rhombohedral nickel monoxide (NiO) [R-3m], neutral Va_O, 28-atom supercell / PW91 / net spin moment of the cell: 0.000 μB / largest spin moment on one atom: 1.352 μB
rhombohedral VZrH4 [R-3m] / DFT-PBE (remark: doubtful) / net moment: 0.21 μB per atom
tetragonal Zn2C [P4_2/mnm], (001) face, 6.6 Å slab / DFT-PBEsol / work function: 5.06 eV
cubic ordered Al0.25Ga0.75As [Pm-3m], Cd_Al, 1-in-4 replacement / SevenNet-l3i5 (machine-learned potential) / substitution energy: 0.56 eV
rhombohedral ordered Na0.5Li0.5TaO3 [R3] / r²SCAN+D3(BJ) / static permittivity: 15.6
monoclinic Bi3SbSe3Te3 [Cm] / r²SCAN+D3(BJ) / computed band gap: 0.41 eV
ferroelectric LN [R3c], (11-20) face, 5.2 Å slab / HSE06@PBE / computed smallest direct gap: 5.467 eV [measured: bulk LiNbO3 (R3c): smallest direct gap 4.0 eV (single crystal, 298 K, direct transition)]
orthorhombic SnCuNi2 [Ama2] / MACE-MPA-0 (machine-learned potential) / volume: 13.4 Å³ per atom [measured: SnCuNi2 (Fm-3m): volume 13.05 Å³/atom (diffraction)]
rhombohedral SnCdS3 [R3m], free-standing 2D crystal, number of layers: 3 / PBE+D3(BJ) / density of states within about 0.2 eV of the Fermi level: 0.262 states/eV per atom
titania (TiO2), film, in (110) orientation,, ≈8 Å thick, O → Se substitution at the outermost O sites / DFT-PBE (remark: doubtful) / work function: 4.39 eV
hexagonal Pt2Si3 [P6_3/mmc], neutral Si_Pt, in the platinum-rich limit, using a cell of 30 atoms / PET-OMAD-S (machine-learned potential) / defect formation energy: 2.81 eV
monoclinic PdRuGeSi [P2_1], (100) face, 9.6 Å slab / DFT-r2SCAN / surface energy: 1.38 J/m²
Hf2TiN3 [C2/m] / DFT-PBEsol / volume: 10.7 Å³ per atom
rhombohedral zirconium nitride bromide (ZrNBr) [R-3m], free-standing 2D crystal, number of layers: 2 / DFT (LDA) / electron affinity: 4.92 eV
monoclinic ordered KCl0.6Br0.4 [C2/m], (100) face, 13.3 Å slab / DFT-r2SCAN / ionization potential: 6.58 eV
tetragonal trisodium vanadate (Na3VO4) [I-42m], neutral H_i, +2.4% biaxial strain in the (001) plane, 32-atom supercell / DFT-HSE06 (remark: doubtful) / computed widest gap near the Fermi level: 2.654 eV
orthorhombic Ga2AlIn3P2As4 [C222] / HSEsol / computed band gap: 0.96 eV
Co3NiCu2 [C2/m] / DFT-PBEsol / density of states within about 0.2 eV of the Fermi level: 1.357 states/eV per atom / spin polarisation near the Fermi level: -75.41 % / largest spin moment on one atom: 1.654 μB
TaWMo2S8 [Cm], sheet, 1 layer / DFT (LDA) / work function: 6.05 eV
triclinic In3AlSc2N6 [P1] / DFT-PBE / mean electron mass: 0.30 electron masses
rhombohedral AgP2BiSe6 [R-3], free-standing 2D crystal, number of layers: 2 / PBE0@PBE (remark: doubtful: the k-mesh, or the interpolation on it, may be too coarse) / computed band gap: 2.99 eV [measured: bulk AgP2BiSe6 (R-3): band gap 1.4 eV (powder, 295 K, diffuse reflectance)]
trigonal Si3C [P3m1], (11-20) face, 8.4 Å slab / DFT-PBEsol / electron affinity: 4.59 eV
orthorhombic vanadia (V2O5) [Pnma], N_O (site 2 of 4), 1-in-20 replacement / PBE+U / net spin moment of the cell: 1 μB / largest spin moment on one atom: 0.322 μB
trigonal Al2GaN3 [P3m1], (11-20) face, 4.7 Å slab / PBE+D3 (remark: doubtful: it includes the strain energy of another functional's geometry) / surface energy: 2.47 J/m²